DFT results

## potassium phosphide (K4P3) in Cmcm, cell setting with a < b < c
DFT-r2SCAN results
remark: without dispersion, so weakly bound layers or chains may lie too far apart
lattice constant a: 4.982 Å
lattice constant b: 11.327 Å
lattice constant c: 14.883 Å
experiment: a = 5.049, b = 11.197, c = 14.788 Å (diffraction, on the paper's own axes)

## perovskite-phase SrTiO3 with Hf occupying 1 of the Ti sites in 4 formula units, (111) layer, +2% equibiaxial strain, P1 space group, pc axes a ≤ b ≤ c
DFT-PBEsol results
remark: not checked against measurements; for one orientation of the dopants
lattice constant a: 3.966 Å
lattice constant b: 3.972 Å
lattice constant c: 3.995 Å
volume per formula unit: 62.90 Å³
mean bond angle at the anions that join octahedra: 165.9 degrees
largest deviation of a cell angle from 90°: 1.5 degrees

## HfO2:(Lu,Nb) in the polar Pca2₁ phase, on 12.5% and 12.5% of cation sites respectively, fully relaxed, single Hf24Lu4Nb4O64 SQS
DFT-r2SCAN results
remark: not checked against measurements
lattice constant a: 5.258 Å
lattice constant b: 5.037 Å
lattice constant c: 5.071 Å

## wurtzite GaN with Mg on 25% of the cation sites and Ti on 25% of the cation sites, stress-free, one quasi-random Ga24Mg12Ti12N48 cell
DFT-PBEsol results
remark: not checked against measurements
lattice constant a: 3.261 Å
lattice constant c: 5.168 Å

## rock salt Al0.75Sc0.25N with B on 4.17% of the cation sites, stress-free, one quasi-random Al34Sc12B2N48 cell
DFT-r2SCAN results
remark: not checked against measurements
lattice constant a: 4.182 Å

## Rh in Fm-3m
DFT-r2SCAN results
lattice constant a: 3.800 Å
experiment: a = 3.804 Å (cF4)

## layered hexagonal (held flat) GaN with Dy on 25% of the cation sites, stress-free, one quasi-random Ga36Dy12N48 cell
r2SCAN+rVV10 results
remark: not checked against measurements
lattice constant a: 3.477 Å
lattice constant c: 4.784 Å

## rocksalt-structured AlN with substitutional Gd at a cation fraction of 8.33%, fully relaxed, single Al44Gd4N48 SQS
DFT (LDA) results
remark: not checked against measurements
lattice constant a: 4.120 Å

## NaCl-type AlN with 8.33% Ca and 8.33% Ti substitution on the cation sublattice, fully relaxed, single Al40Ca4Ti4N48 SQS
DFT (LDA) results
remark: not checked against measurements
lattice constant a: 4.104 Å

## rocksalt-structured Al0.75Sc0.25N with substitutional In at a cation fraction of 16.7%, fully relaxed, single Al28Sc12In8N48 SQS
r2SCAN+rVV10 results
remark: not checked against measurements
lattice constant a: 4.283 Å

## wurtzite Al0.75Sc0.25N with La on 8.33% of the cation sites, (0001) film at +1% biaxial strain, one quasi-random Al32Sc12La4N48 cell
r2SCAN+rVV10 results
remark: not checked against measurements
lattice constant a: 3.325 Å
lattice constant c: 5.040 Å

## layered hexagonal (held flat) AlN with Zn on 8.33% of the cation sites and Si on 8.33% of the cation sites, clamped to the wurtzite phase's (0001) plane at -1% biaxial strain, one quasi-random Al40Zn4Si4N48 cell
DFT-r2SCAN results
remark: not checked against measurements
lattice constant a: 3.074 Å
lattice constant c: 4.569 Å